First-principles data

Q: What does DFT-PBE give for the (1 1 0) surface plane of B2 AlPt (Pm$\bar{3}$m, no. 221) (19.7 Å film)?
A: The theoretical band gap is 0.00 eV.
As measured, bulk AlPt (P213) has a band gap of 0 eV (a metal, no gap).

Task: estimate the r2SCAN+D3(BJ) result for ZnSnSe$_2$ (R3m, no. 160).
Answer: theoretical band gap 0.66 eV

Q: What does DFT-HSE06 give for a thin (001)-oriented layer of TiO$_2$ (about 9 Å thick)?
A: The theoretical band gap is 4.17 eV.

Q: What does DFT-r2SCAN give for the (11$\bar{2}$0) surface plane of NiPtCo (P3m1, no. 156) (6.6 Å film)?
A: The theoretical band gap is 0.00 eV.

Task: estimate the PW91 result for the (1 1 0) surface plane of RhMn (Pm$\bar{3}$m, no. 221) (16.9 Å film).
Answer: theoretical band gap 0.00 eV

Q: What does DFT-PBEsol give for the (11$\bar{2}$0) surface plane of Ti$_2$NO (R$\bar{3}$m, no. 166) (6.0 Å film)?
A: The theoretical band gap is 0.00 eV.

Q: What does HSE06@PBE give for orthorhombic SnSe (Pnma, no. 62)?
A: The theoretical band gap is 0.98 eV.
Measurements on it find a band gap of 0.94 eV (orthorhombic Pnma layered, powder, 300 K, diffuse reflectance).

Task: estimate the HSE06@PBE result for Ta3NbAs4O20 (Pm).
Answer: theoretical band gap 4.65 eV

Q: What does DFT-PBE give for the (10$\bar{1}$0) surface plane of NiAs-type TiS (11.0 Å film)?
A: The theoretical band gap is 0.00 eV.

Task: estimate the HSE06@PBE result for the (11$\bar{2}$0) surface plane of GeSi$_5$ (P3m1, no. 156) (3.9 Å film, hydrogen-capped).
Answer: theoretical band gap 2.84 eV

Q: What does DFT-r2SCAN give for the (100) surface of TiTaGe2Si2 (C2) (4.3 Å film)?
A: The theoretical band gap is 0.00 eV.

Q: What does HSEsol give for a nanosheet of Bi$_4$Sb$_4$Se$_3$STe$_8$?
A: The theoretical band gap is 1.13 eV.

Q: What does PBE0@PBE give for the (0001) surface plane of beta-Ge$_3$N$_4$ (4.6 Å film)?
A: The theoretical band gap is 2.18 eV.

Task: estimate the DFT-r2SCAN result for a thin (010)-oriented layer of NaO$_2$ (about 8 Å thick).
Answer: theoretical band gap 0.00 eV

Q: What does DFT-HSE06 give for ordered Cd$_{0.5}$Hg$_{0.5}$S (R3m, no. 160)?
A: The theoretical band gap is 1.06 eV.

Task: estimate the HSE06@PBE result for the (10-10) surface of wurtzite ZnSe (P63mc) (10.4 Å film).
Answer: theoretical band gap 2.74 eV
As measured, bulk ZnSe (wurtzite, P63mc) has a band gap of 2.83 eV.

Q: What does HSE06@PBE give for reidite (ZrSiO$_4$) (I4$_1$/a, no. 88)?
A: The theoretical band gap is 6.42 eV.
When ZrSiO4 (body-centred tetragonal, I41/amd) is measured, the band gap is 6.5 eV (approximate experimental value).

Q: What does GW (G0W0 from PBEsol) give for Al$_2$InScN$_4$ (Pm, no. 6)?
A: The theoretical band gap is 3.26 eV.

Q: What does DFT-PBE give for AlKGeO$_4$ (P6$_3$, no. 173)?
A: The theoretical band gap is 3.71 eV.

Q: What does DFT-HSE06 give for the (11$\bar{2}$0) surface plane of ordered Ga$_{0.4}$Al$_{0.6}$As (Cm, no. 8) (4.0 Å film)?
A: The theoretical band gap is 2.52 eV.

Q: What does PBE0@PBE give for a nanosheet of Ag$_4$BrClI$_2$ (I4mm, no. 107) (2 layers)?
A: The theoretical band gap is 3.18 eV.

Q: What does PW91 give for SnPb$_2$SiO$_6$ (R$\bar{3}$, no. 148)?
A: The theoretical band gap is 1.50 eV.

Q: What does DFT-HSE06 give for ZnMg$_2$O$_3$ (P$\bar{3}$m1, no. 164)?
A: The theoretical band gap is 4.90 eV.

Q: What does PBEsol0 give for the (1 0 0) surface plane of Si$_5$CGe$_4$ (Imm2, no. 44) (3.7 Å film)?
A: The theoretical band gap is 1.74 eV.